First-principles data

Task: estimate the r²SCAN+rVV10 result for monoclinic Lu$_{2}$SnTe$_{4}$ (No. 13).
Answer: theoretical smallest direct gap 1.01 eV

Q: What does HSE06 give for AgTe2I (P21)?
A: The theoretical smallest direct gap is 1.90 eV.

Q: What does r²SCANh give for monoclinic ThSn$_{2}$O$_{6}$ (No. 12)?
A: The theoretical smallest direct gap is 4.51 eV, the theoretical density is 7.27 g/cc and the decomposition energy ΔE$_{d}$ (compound minus competing phases) is 82 meV/atom.

Task: estimate the r2SCAN result for CuU3N6 (P21/m).
Answer: theoretical smallest direct gap 0.20 eV

Task: estimate the r²SCANh result for orthorhombic Ta$_{2}$WO$_{8}$ (No. 51).
Answer: theoretical smallest direct gap 3.37 eV, theoretical fundamental gap including spin–orbit effects 2.68 eV, theoretical density 7.86 g/cc and decomposition energy ΔE$_{d}$ (compound minus competing phases) 10 meV/atom

Task: estimate the HSE06 result for orthorhombic RbAlH$_{2}$ (No. 62).
Answer: theoretical smallest direct gap 1.63 eV

Task: estimate the HSE06 result for orthorhombic ScNbO$_{4}$ (No. 30).
Answer: theoretical smallest direct gap 4.92 eV
As measured, ScNbO4 (monoclinic wolframite-type, P2/c) has a band gap of 4.8 eV (powder, UV-vis diffuse reflectance).

Q: What does HSE06 give for orthorhombic CdSiAsP (No. 24)?
A: The theoretical smallest direct gap is 1.85 eV.

Task: estimate the r²SCAN+U result for orthorhombic Co$_{2}$BO$_{4}$ (No. 74).
Answer: theoretical smallest direct gap 0.53 eV

Task: estimate the r2SCAN result for rhombohedral Fe$_{3}$AlO$_{6}$ (No. 148).
Answer: theoretical smallest direct gap 1.47 eV

Task: estimate the HSE06 result for orthorhombic Ba$_{4}$O$_{3}$I$_{2}$ (No. 72).
Answer: theoretical smallest direct gap 4.11 eV

Task: estimate the HSE06 result for trigonal Y$_{2}$CBr$_{2}$ (No. 156).
Answer: theoretical smallest direct gap 1.51 eV